Calculated properties

Formula & Space group & System & Theory & Theoretical direct band gap [eV] & measured \\
\hline
2H-ScCuO2 & P6_3/mmc & +4.5% [11-20]/[1-100] shear strain & AK13 & 2.784 & unstrained ScCuO2 (3-layer polytype, R-3m): optical gap = 3.88 eV (powder, UV-vis absorption spectra) \\
cadmium(II) selenide & P4_2/mnm & - & mTASK & 2.378 & CdSe (P63mc): band gap = 1.75 eV (n-type) \\
tetraiodomethane & Cmc2_1 & - & PBEsol+D3 & 1.523 & - \\
Cs3KPd2H4 & Amm2 & on the lattice of Cs3RbPd2H4 & r2SCAN meta-GGA & 1.310 & - \\
As2SSe2 & R-3m & at 2 GPa & N12-SX & 0.701 & - \\
zirconium(IV) silicate & Cmmm & - & PBE0 & 3.677 & - \\
Sr4CaTe5 & R-3m & on the lattice of Ba4CaTe5 & r2SCAN meta-GGA & 2.968 & - \\
half-Heusler YNiBi & F-43m & (001) plane strained biaxially by +1% & HSEsol & 0.972 & - \\
orthoenstatite magnesium metasilicate & - & +3% [010]/[001] shear strain & HSE06 hybrid DFT & 6.680 & unstrained MgSiO3 (enstatite, Pbca): band gap = 8.8 eV (300 K, normal-incidence specular reflectance) \\
FrKNaSb & P-3m1 & - & r2SCAN meta-GGA & 0.620 & - \\
pyrochlore lanthanum stannate & - & - & vdW-DF3-opt1 & 2.857 & optical gap = 3.93 eV (cubic, hydrothermal powder, 13 nm crystallites, from absorption edge, UV-vis diffuse reflectance) \\
B3P2As & Pmm2 & at a pressure of 4 GPa & HSE06 hybrid DFT & 2.040 & - \\
C11H7N & P2_1 & +2.25% biaxial strain parallel to (001), zero out-of-plane strain & r2SCAN+D4 & 2.895 & - \\
Mg2SiS4 & P-3m1 & +2% uniaxial strain along [11-20], other dimensions held & DFT-LDA & 1.969 & - \\
W4SeTe7 & Pm & - & HSE06@PBE & 1.214 & - \\
C2N2Te & Cmce & - & DFT-LDA & 2.653 & - \\